Simulation summary

HSE06 hybrid DFT predicts that tetragonal Rb4SSe (P4/mmm) (-1% equibiaxial strain in (001)) (remark: without LO-TO splitting) has a highest zone-center phonon frequency of 160 cm⁻¹.

DFT (PBEsol) predicts that tetragonal Ti2WRh (P4/mmm) (remark: without LO-TO splitting) has a highest zone-center phonon frequency of 320 cm⁻¹.

DFT (PBEsol) gives ScGa4AlN6 (P3m1) (remark: without LO-TO splitting) a highest zone-center phonon frequency of 780 cm⁻¹.

r2SCAN meta-GGA gives monoclinic Pb6S5 (C2/m) (+1% equibiaxial strain in (001)) (remark: without LO-TO splitting) a highest zone-center phonon frequency of 225 cm⁻¹.

DFT (PBEsol) predicts that rhombohedral In2Al3N3P2 (R3m) (keeping the Ga2Al3N3P2 lattice) (remark: without LO-TO splitting) has a highest zone-center phonon frequency of 780 cm⁻¹.

r2SCAN+D4 predicts that 2H-SiC (shear strain of +3% between the [1-100] and [11-20] directions) (remark: without LO-TO splitting) has a highest zone-center phonon frequency of 852 cm⁻¹. Experiment gives unstrained SiC (3-layer polytype, F-43m) a highest zone-centre phonon of 795 cm⁻¹ (Raman).

r2SCAN meta-GGA predicts that tetragonal Cd4SnS5 (I4/mmm) (remark: without LO-TO splitting) has a highest zone-center phonon frequency of 268 cm⁻¹.

r2SCAN meta-GGA gives orthorhombic RbYLuF7 (Amm2) (keeping the CsYLuF7 lattice) (remark: without LO-TO splitting) a highest zone-center phonon frequency of 493 cm⁻¹.